DFT-PBE run on wurtzite CdS finished: cell volume per atom = 26.1 Å³/atom [observed: volume = 25.12 Å³/atom (diffraction)]
rigid-ion Morse (force field) run on Ba2ZrTiO6 [P4mm] (remark: doubtful) finished: cell volume per atom = 13.8 Å³/atom